Calculated properties

formula  space group  system  theory  remark  result  measured
delafossite ScCuO2  R-3m  -  HSE  -  computed largest gap near E_F 3.640 eV; computed gap between the highest occupied and lowest unoccupied levels 3.640 eV  optical gap 3.88 eV (3-layer polytype, powder, UV-vis absorption spectra)
monoclinic WMo3S7Te  Pm, monoclinic  Va_S^{0} (site 7 of 7), 24-atom simulation cell  HSE06+D3(BJ)  -  computed largest gap near E_F 0.452 eV; computed gap between the highest occupied and lowest unoccupied levels 0.452 eV  -
monoclinic lead zirconate (PbZrO3)  P2_1/c, monoclinic  P_O (next to 3 Zr), 1 in every 24 substituted  HSE  -  computed largest gap near E_F 1.360 eV; computed gap between the highest occupied and lowest unoccupied levels 1.325 eV; net spin magnetisation per cell 1 μ_B; maximum site-projected spin moment 0.409 μ_B  -
tetragonal Mg2SeTe  P4/mmm, tetragonal  Sb_Se, 6.25% Sb-doped  HSE  -  computed largest gap near E_F 0.673 eV; computed gap between the highest occupied and lowest unoccupied levels 0.673 eV; net spin magnetisation per cell 1 μ_B; maximum site-projected spin moment 0.408 μ_B  -
monoclinic In2Al3As2Sb3  Cm, monoclinic  -  HSE  -  computed largest gap near E_F 0.928 eV; computed gap between the highest occupied and lowest unoccupied levels 0.928 eV  -
monoclinic cesium uranyl chloride (Cs2UO2Cl4)  C2/m, monoclinic  Va_U^{0}, 36-atom simulation cell  EV93  -  computed largest gap near E_F 0.836 eV; computed gap between the highest occupied and lowest unoccupied levels 0.618 eV  -
ZrS2Br2  -  Sb_S (site 1 of 2) in a sheet, 25% Sb-doped  HISS  -  computed largest gap near E_F 1.149 eV; computed gap between the highest occupied and lowest unoccupied levels 1.149 eV; net spin magnetisation per cell 1 μ_B; maximum site-projected spin moment 0.175 μ_B  -
Ba3NiSb2O9  P-3m1  neutral Cu interstitial, 30-atom cell  r²SCANh  doubtful: the moment doesn't fit the electron count, so bands are partly filled on this k-mesh  computed largest gap near E_F 0.439 eV; computed gap between the highest occupied and lowest unoccupied levels 0.000 eV; net spin magnetisation per cell 3.221 μ_B; maximum site-projected spin moment 1.742 μ_B  -
KLi2As  R-3m  neutral Li vacancy, 52-atom cell  GGA-PBEsol  -  computed largest gap near E_F 0.444 eV; computed gap between the highest occupied and lowest unoccupied levels 0.000 eV  -
trigonal Mg12La6Zn6AsP17  P31m, trigonal  -  HSE  -  computed largest gap near E_F 1.130 eV; computed gap between the highest occupied and lowest unoccupied levels 1.130 eV  -
langasite-type Ca3Al3Si2NbO14  -  Pb_Al, 1 in every 6 substituted  r²SCAN+rVV10  -  computed largest gap near E_F 1.923 eV; computed gap between the highest occupied and lowest unoccupied levels 0.464 eV  -
LiVF6  C2/m  O substituting for F (site 2 of 2), 16.7% O  HSE  doubtful  computed largest gap near E_F 2.834 eV  -